Calculated properties

half-Heusler TiPtGe (space group F-43m), +2% uniaxial strain along [111], other dimensions held
functional: revPBE0
calculated smallest direct gap: 3.156 eV

RbTaO3 (space group Cmmm, no. 65)
functional: hybrid DFT (HSE06)
calculated smallest direct gap: 4.109 eV

W3MoS3Se5 (space group P3m1, no. 156), -1% biaxial strain in the (0001) plane
functional: HSE06+D3(BJ)
calculated smallest direct gap: 1.504 eV

KLaZr2O6 (space group P4/mmm, no. 123)
functional: DFT (r2SCAN)
calculated smallest direct gap: 3.802 eV

Cs4Ca2Te3S (space group Cm)
functional: hybrid DFT (HSE06)
calculated smallest direct gap: 3.260 eV

ReSTe (space group F-43m, no. 216)
functional: TM
calculated smallest direct gap: 0.706 eV

montroydite (HgO) (space group Pnma)
functional: DFT (r2SCAN)
calculated smallest direct gap: 1.977 eV

In2GaN3 (space group P-3m1, no. 164), at 10 GPa
functional: hybrid DFT (HSE06)
calculated smallest direct gap: 2.115 eV

Th3P4-type Hf3N4, -3% uniaxial strain along [110]
functional: hybrid DFT (HSE06)
calculated smallest direct gap: 1.873 eV
lab value: unstrained Hf3N4 (I-43d): band gap 2.05 eV (soft X-ray absorption and emission spectroscopy)

CsRb3S2 (space group P-4m2, no. 115)
functional: rMS-RPBEl
calculated smallest direct gap: 2.552 eV

Mg2CdSe2Te (space group Cmc2_1, no. 36), -3% uniaxial strain along [100], other dimensions held
functional: hybrid DFT (HSE06)
calculated smallest direct gap: 2.785 eV

GaAlN2 (space group Pmmn, no. 59), -2% biaxial strain in the (100) plane
functional: GW (G0W0@HSE06)
calculated smallest direct gap: 4.255 eV